Simulation summary

intermetallic MnCoGa in P3m1, #156, (11-20) surface / DFT-r2SCAN / electron work function 4.60 eV
M-type lutetium tantalate in C2/c, #15 / DFT-HSE06 / formation energy per atom -3.35 eV atom⁻¹
ZrTi2Ni in Cmcm, spin-orbit: if heavy / r2SCAN with the coupling to phonons / Sommerfeld coefficient γ (r2SCAN, SOC-corrected where applicable) 19.75 mJ/(mol K²)
scandium cobalt silicide (Sc3Co2Si3) in Cmcm, #63 / DFT-r2SCAN / shear elastic modulus 86 GPa / Young's modulus (Y) 211 GPa
gadolinium iridium selenide (Gd7Ir2Se2) in Imm2, #44 / DFT-r2SCAN / volume per atom 25.9 A^3/atom
nickel gallium aluminum oxide (NiGaAlO4) in Imma, #74, gap: HSE06, wavelength: 279, period: 113, width: 34, height: 169 / r2SCAN with the gap of HSE06, with independent particles / n_film(279 nm) 2.14 / optical constant k of the film at 279 nm 0.02
Bi3W2SbO12 in P1, #1 / r2SCAN, without spin-orbit coupling, at 300 K / conduction-band density of states effective mass 3.22 mₑ / density of states effective mass of holes mdh 5.24 mₑ
Cu2MgGeSe4 in I-42m / DFT-r2SCAN (remark: without LO-TO splitting) / highest Γ-point phonon frequency 290 cm⁻¹
Nb2VB6 in P6/mmm / r2SCAN+rVV10 / ωp (E ∥ a) 6.93 eV / ωp,b 6.93 eV / plasma frequency ωp along c 6.12 eV / largest principal value of the plasma frequency tensor 6.93 eV
lithium tungsten oxide (Li7W5O16) in Cm, #8 / HSE06, on the structure from r2SCAN+U+rVV10 / electronic contribution to the dielectric constant 4.39
BaCaF4 in Cmc21, (010) surface / r2SCAN+rVV10 / γ_surf 0.60 J/m2
Mn3SnC in Pm-3m / DFT-r2SCAN / net spin moment 0.00 Bohr magnetons per atom [observed: saturation moment per atom 0.234 μB (cubic antiperovskite, powder, 5 K, SQUID magnetization)]